First-principles data

Task: estimate the r²SCAN result for Ir5Fe [Pm] (at 4 GPa).
Answer: magnetic moment 0.51 μB/atom

Task: estimate the r²SCAN result for Mn2La2O5 [Pbam] (under +4.5% shear between [001] and [010]).
Answer: mean distance to the nearest neighbour 2.078 Å, shortest distance from O to its first shell of neighbours 1.960 Å and longest distance from O to its first shell of neighbours 2.003 Å

Q: What does MACE-MPA-0 (machine-learned potential) give for MnCo2Ni9 [I4/mmm] (I4/mmm order with 56% unlike pairs)?
A: The volume is 11.1 Å³/atom.

Q: What does SevenNet-l3i5 (machine-learned potential) give for Co2P (dicobalt phosphide) [Fm-3m]?
A: The bulk modulus is 195 GPa.

Q: What does LAK give for Pt3Rh [Pm-3m] ((001) biaxial strain, ε = +2.4%)?
A: The density of states within about 0.2 eV of the Fermi level is 1.844 states/eV per atom, the mean Fermi velocity is 3.219 10⁵ m/s, the energy relative to the unstrained cell is 11.14 meV/atom and the mean in-plane stress, positive in tension is 4.439 GPa.

Task: estimate the GFN1-xTB (tight binding) result for SiGe [R3m].
Answer: energy relative to the P4322 order 4.329 meV/atom

When unstrained SiO2 (phase not stated) is measured, the band gap is 9.0 eV (300 K).
Q: What does TM give for orthorhombic tridymite (SiO2) [C2221] (+2.4% biaxial strain in the (010) plane)?
A: The computed band gap is 5.52 eV.

Q: What does PBEsol give for ScTi2VO6 [R3] (remark: doubtful)?
A: The formation energy is -3.00 eV/atom.

Q: What does r²SCAN give for GaFe [Pm-3m]?
A: The density of states within about 0.2 eV of the Fermi level is 0.985 states/eV per atom, the mean Fermi velocity is 3.649 10⁵ m/s, the spin polarisation near the Fermi level is -72.66 % and the largest spin moment on one atom is 2.417 μB.

Q: What does PBEsol give for Al2Co2Ir2ReHf [P-4m2]?
A: The volume is 13.8 Å³/atom.

Q: What does PBEsol give for TaZr3C2N2 [R-3m] ((0001) biaxial strain, ε = +1%)?
A: The volume is 12.0 Å³/atom.

Experimentally, InTe (Fm-3m) has a volume of 29.22 Å³/atom (diffraction).
Task: estimate the r²SCAN+D3(BJ) result for InTe [C2/m].
Answer: volume 35.7 Å³/atom

Task: estimate the MS2 result for CO2 [Pa-3].
Answer: computed band gap 7.26 eV

Q: What does TM give for MgHgGe2P4 [I-4] (-1.2% uniaxial strain along [001])?
A: The hole mass (harmonic mean over directions) is 0.294 m_e, the energy relative to the unstrained cell is 1.172 meV/atom and the uniaxial stress, positive in tension is -0.559 GPa.

Task: estimate the SevenNet-0 (machine-learned potential) result for Al2Cu3Rh2Nb [P3m1].
Answer: volume 14.7 Å³/atom

Task: estimate the PBEsol result for GaIn6ScN8 [P3m1] (remark: doubtful: the gap is so narrow that the bands may be inverted).
Answer: hole mass (harmonic mean over directions) 0.184 m_e

Q: What does PBEsol give for CuInTe2 (copper indium telluride) [I-42d] ((001) biaxial strain, ε = -2%)?
A: The energy relative to the unstrained cell is 4.746 meV/atom and the mean in-plane stress, positive in tension is -1.268 GPa.

Task: estimate the r²SCAN result for Ta3B2 [P4/mbm] (biaxially strained by -4.5% in the (110) plane, cell otherwise fixed).
Answer: density of states within about 0.2 eV of the Fermi level 0.236 states/eV per atom, energy relative to the unstrained cell 116.2 meV/atom and mean in-plane stress, positive in tension -36.42 GPa

Task: estimate the WC result for PtRhScLi [F-43m] (keeping the MgScRhPt lattice).
Answer: density of states within about 0.2 eV of the Fermi level 0.335 states/eV per atom and mean Fermi velocity 7.644 10⁵ m/s

Task: estimate the HSE06 result for Ca2SnSiP4 [I-4].
Answer: formation energy -0.63 eV/atom

Q: What does SCAN+rVV10 give for CrAgTeF2 [P4/mmm] (moments aligned ↑↑↓) (remark: doubtful)?
A: The energy relative to the parallel start is 70.65 meV per Cr atom.

Q: What does MACE-MPA-0 (machine-learned potential) give for ordered Zr0.75Ti0.25O2 [Cmmm]?
A: The formation energy is -3.38 eV/atom.

Task: estimate the HISS+SOC result for Zr2PtPd3Si4 [P-4m2].
Answer: volume 15.7 Å³/atom

Task: estimate the PET-OMAD-S (machine-learned potential) result for Sn3Pd8 [C2/m] (+3% uniaxial strain parallel to [100]).
Answer: volume 15.9 Å³/atom